Computed values

Measurements on unstrained PtS (P42/mmc) find an optical gap of 1.4 eV (at an unstated temperature, by diffuse reflectance). cooperite (platinous sulfide) (+1.5% equibiaxial strain in (001), other strain components zero) was studied in WC+SOC, where its calculated minimum vertical band gap equals 0.358 eV. A two-dimensional crystal of In$_{6}$Se$_{5}$S (biaxial strain ε$_{∥}$ = +2.4%) was studied in PW91, where its calculated minimum vertical band gap equals 1.388 eV.